Calculated properties

crystal & space group & case & functional & remark & result & lab value \\
\hline
SnMo2ReS8 & P-6m2 & - & PET-OMat-S (machine-learned potential) & doubtful: it includes the strain energy of another functional's geometry & E_f -0.44 eV per atom & - \\
rocksalt lead(II) selenide & - & - & GGA-PBE & - & average volume per atom 30.1 Å^3/atom & volume 28.45 Å³/atom (120 K, diffraction) \\
Cd₅SeTe₄ & I4/mmm & -1% uniaxial strain along [110] & GGA-PBEsol & - & average Poisson strain 0.253 % & - \\
Li₂HCl & R3̄m & +2% uniaxial strain along [1-100] & rev-vdW-DF2 & - & ΔE vs. the undeformed cell 0.618 meV per atom; uniaxial stress (+ tensile, − compressive) 0.733 GPa & - \\
TlGaS₂ (thallium gallium sulfide) & I4/mcm & on the lattice of TlGaSe2 & GGA-PBEsol & - & calculated bandgap 0.73 eV & unstrained TlGaS2 (C2/c): band gap 2.45 eV (direct) \\
osbornite (titanium mononitride) & - & +1.5% uniaxial strain along [110], other dimensions held & GFN1-xTB (tight binding) & - & ΔE vs. the undeformed cell 2.616 meV per atom; uniaxial stress (+ tensile, − compressive) 5.320 GPa & - \\
KAlNb₂O₆ & P4/mmm & - & MACE-MPA-0 (machine-learned potential) & - & E_f -2.25 eV per atom & - \\
InGa₂Al₃N₆ & Cm & at 16 GPa & MACE-MPA-0 (machine-learned potential) & - & average volume per atom 10.9 Å^3/atom & - \\
Cd₄HgSe₅ & I4̄ & - & MACE-MPA-0 (machine-learned potential) & without LO-TO splitting & highest-frequency Γ mode without LO–TO splitting 164 cm-1 & - \\
RuNiBi₂ & P3̄m1 & - & MACE-MPA-0 (machine-learned potential) & - & Hill shear modulus 36.14 GPa; modulus of elasticity (Hill average) 96.41 GPa; C11 133.5 GPa; C12 81.15 GPa; C13 77.51 GPa; C33 131.3 GPa & - \\
NiAl₂ & I4/mmm & +6.75% shear strain between [001] and [100] & PW91 & - & minimum optical phonon frequency ω_min at the Γ point (imaginary modes negative) 162.3 cm-1 & - \\
Y₂ScAlO₆ & P4/mmm & - & GGA-PBEsol & - & mass per unit volume 5.128 g cm⁻³; avg. NN distance rNN 2.026 Å; length of lattice vector a 5.379 Å; cell length c 3.869 Å; mean distance d_avg of the 12 nearest atoms from the Y site 2.706 Å & - \\
PdIn & Pm3̄m & +1% biaxial strain in the (001) plane & PET-MAD-S 1.6 (machine-learned potential) & - & ΔE vs. the undeformed cell 0.362 meV per atom; direction-averaged in-plane stress σip (positive for tension) 0.428 GPa & - \\
Fe₃Pt₂Mn & P4/mmm & - & WC & - & calculated bandgap 0.00 eV & - \\
AlSb & F-43m & - & rSCAN & - & ν_VRH 0.254; theoretical Vickers hardness (Hv, empirical model) 4.966 GPa; longitudinal acoustic velocity (polycrystalline average) 4.866 km s⁻¹; transverse sound velocity vt of the polycrystalline aggregate 2.796 km s⁻¹; Debye temperature ΘD from the average sound velocity 299.7 K & Poisson's ratio 0.26 (polycrystal, 298 K), microindentation hardness 400 kgf/mm² (sphalerite, 50 g load), longitudinal speed of sound 4.91 km/s, transverse speed of sound 2.84 km/s, Debye temperature 292 K (zincblende, 300 K) \\
epsilon-FeSi & P213 & +1.6% uniaxial strain along [111], other dimensions held & SevenNet-0 (machine-learned potential) & without LO-TO splitting & highest-frequency Γ mode without LO–TO splitting 395 cm-1 & unstrained FeSi (cubic B20, P213): highest zone-centre phonon 436 cm⁻¹ (Raman scattering) \\
SiC & Ama2 & - & GGA-PBEsol & - & average volume per atom 11.1 Å^3/atom & SiC (R3m): volume 10.33 Å³/atom (diffraction) \\
Sn₂GeSi₇ & Cm & +2% biaxial strain in the (010) plane & PET-OMat-S (machine-learned potential) & - & average volume per atom 24.0 Å^3/atom & - \\
CuAlO₂ (cuprous aluminate) & P3m1 & - & MACE-MPA-0 (machine-learned potential) & - & Hill shear modulus 35.97 GPa; modulus of elasticity (Hill average) 95.52 GPa; C11 192.3 GPa; C12 94.42 GPa; C13 53.61 GPa; C33 103.9 GPa & - \\
HfZr₂C₃ & I4/mmm & - & GGA-PBE & - & average volume per atom 12.9 Å^3/atom & - \\
antifluorite beryllium carbide & - & +2.4% biaxial strain in the (110) plane, other dimensions held & SevenNet-l3i5 (machine-learned potential) & - & ΔE vs. the undeformed cell 15.02 meV per atom; direction-averaged in-plane stress σip (positive for tension) 13.90 GPa & - \\
Al₄TeSe₂S & P3m1 & - & SevenNet-l3i5+D3(BJ) (machine-learned potential) & - & E_f -0.59 eV per atom & - \\
GaAl₅As₆ & Pmm2 & -1.5% biaxial strain in the (001) plane & GGA-PBE & - & hole effective mass (harmonic mean over directions) 0.205 m_e; ΔE vs. the undeformed cell 3.700 meV per atom; direction-averaged in-plane stress σip (positive for tension) -1.683 GPa & - \\
SnPBr & P3m1 & - & DFT-LDA & - & average volume per atom 25.0 Å^3/atom & - \\
CdZnW₂O₈ & P2 & - & PET-OMat-S (machine-learned potential) & - & Hill shear modulus 40.62 GPa; modulus of elasticity (Hill average) 109.6 GPa; ν_VRH 0.349; longitudinal acoustic velocity (polycrystalline average) 4.837 km s⁻¹; transverse sound velocity vt of the polycrystalline aggregate 2.328 km s⁻¹; Debye temperature ΘD from the average sound velocity 336.3 K & - \\
SiO₂ (silicon dioxide) & Fddd & +0.5% biaxial strain in the (001) plane & GGA-PBEsol & - & average volume per atom 13.9 Å^3/atom & unstrained SiO2 (P3221): volume 12.55 Å³/atom (diffraction) \\
MgCdZn3O5 & R3m & +3% biaxial strain in the (10-10) plane, other dimensions held & SevenNet-l3i5+D3(BJ) (machine-learned potential) & - & ΔE vs. the undeformed cell 20.01 meV per atom; direction-averaged in-plane stress σip (positive for tension) 7.777 GPa & - \\
Pb₂SnTiO₆ & Amm2 & - & MACE-MPA-0 (machine-learned potential) & without LO-TO splitting & highest-frequency Γ mode without LO–TO splitting 736 cm-1 & - \\
Cu₂SnAg & P6̄m2 & - & PET-OMat-S (machine-learned potential) & - & minimum optical phonon frequency ω_min at the Γ point (imaginary modes negative) 96.50 cm-1 & - \\
NbVO5 & Cm & - & HSEsol & - & calculated direct band gap 3.384 eV & - \\
ThCr2Si2-type LaCo₂Si₂ & I4/mmm & - & GGA-PBEsol & - & calculated bandgap 0.00 eV & - \\
ScCu₂AlO₄ & C2/m & +1% biaxial strain in the (001) plane & GGA-PBEsol & - & average volume per atom 11.4 Å^3/atom & - \\